First-principles data

Al3Pb (space group Pm-3m); PBEsol; density 5.784 g/cm³; mean distance to the nearest neighbour 3.081 Å; lattice constant a 4.357 Å; mean distance from Pb to its 12 nearest neighbours 3.081 Å; mean distance from Al to its 12 nearest neighbours 3.081 Å
ZnSiO3 (space group R32), gallium on the silicon site (Ga_{Si}), Ga doping level: 12.5%; PBE; lattice constant a 4.990 Å; lattice constant c 13.01 Å; mean distance from the doped site to its 6 nearest neighbours 2.014 Å; change in volume per atom 1.704 %
HfTiIr2Si4 (space group Pm), Pd substituting for Ir (site 1 of 2), 1 in 8; PBEsol; lattice constant a 4.705 Å; lattice constant b 3.850 Å; lattice constant c 6.434 Å; mean distance from the doped site to its 7 nearest neighbours 2.671 Å; change in volume per atom 0.443 %
(100) BaAl4 surface (space group I4/mmm), thickness t = 18.1 Å; MACE-MPA-0 (machine-learned potential); surface energy 0.73 J/m2
Li3BiS3 (space group R3c), lead on the bismuth site (Pb_{Bi}), Pb doping level: 12.5%; PBEsol (remark: doubtful: the moment doesn't fit the electron count, so bands are partly filled on this k-mesh); net spin moment of the cell 0.750 μB; largest spin moment on one atom 0.081 μB
BaIn2SiGe (space group I4mm); PBEsol (remark: doubtful); density of states within about 0.2 eV of the Fermi level 0.385 states/eV per atom
BAs, neutral vacancy on the arsenic sublattice (V_{As}) in a sheet, 32 atoms per supercell; PBE0@PBE; calculated widest gap near the Fermi level 1.746 eV; calculated gap between filled and empty levels 1.746 eV; net spin moment of the cell 1 μB; largest spin moment on one atom 0.163 μB
Sb2S3 (space group R-3m), neutral S vacancy (3-fold site), 35-atom cell, S-rich; vdW-DF-C09; formation energy 1.72 eV
Li3As (space group Pm-3m), (111) surface, 6.8 Å film; r2SCAN; electron affinity 3.79 eV
(111) NiCu2 surface (space group Fm-3m), thickness t = 9.5 Å; PBEsol; calculated band gap 0.00 eV
Ge3Si3N8 (space group P-6), O substituting for N (next to 3 Si), 1 in 16; SevenNet-0 (machine-learned potential); substitution energy -1.47 eV
FeB-type TiSi (space group Pnma), (100) surface, 9.7 Å film; PBEsol; density of states within about 0.2 eV of the Fermi level 0.559 states/eV per atom
HfSnS4 (space group C2/m), two-dimensional structure, layer count 2; PBE+D3(BJ); mean distance to the nearest neighbour 2.549 Å; height between the outermost atoms 8.788 Å; mean spacing of the layers 5.845 Å
(010) Ag2Se surface (space group Cmcm), thickness t = 15.5 Å; HSE06@PBE; ionization energy 5.82 eV
Cu2ScAlO4 (space group P2/m), neutral copper antisite on the aluminum site (Cu_{Al}), 32 atoms per supercell; HSE03 (remark: doubtful); calculated widest gap near the Fermi level 1.749 eV
(010) MgCd3S2Se2 surface (space group Cm), thickness t = 10.5 Å; PBEsol+D3; calculated band gap 1.73 eV
(10-11) Li6TeO6 surface (space group R-3), thickness t = 10.0 Å; PBE; ionization energy 4.99 eV
(11-20) Ag2BrI surface (space group R3m), thickness t = 6.7 Å; PBE; ionization energy 5.71 eV
LiF (space group Pm-3m); PBE; volume 8.3 Å³/atom; vs expt.: LiF (Fm-3m): volume = 8.17 Å³/atom (diffraction)
(11-20) Al2O3 surface (space group R-3), thickness t = 4.8 Å; SevenNet-l3i5 (machine-learned potential); surface energy 1.33 J/m2; vs expt.: Al2O3 (phase not stated): mean surface energy = 0.905 J/m² (polycrystal)
(110) rocksalt CaSe surface (space group Fm-3m), thickness t = 8.3 Å; LDA; electron affinity 2.67 eV; vs expt.: CaSe (Fm-3m): electron affinity = 2.32 eV (temperature dependence of conductivity and thermionic emission)
GaAl3O6 (space group Cm), neutral vacancy on the oxygen sublattice (V_{O}) (site 1 of 6), 30 atoms per supercell; PBE0@PBE; calculated widest gap near the Fermi level 4.344 eV; calculated gap between filled and empty levels 4.344 eV; vs expt.: GaAl3O6 (alloy, R-3c): band gap = 7.88 eV (film, XPS energy-loss onset)
(101) BaFe2P2 surface (space group I4/mmm), thickness t = 3.6 Å; PBEsol (remark: doubtful); electron affinity 4.27 eV
(11-20) Cd2AsCl surface (space group R3m), thickness t = 4.4 Å; PBEsol; ionization energy 5.60 eV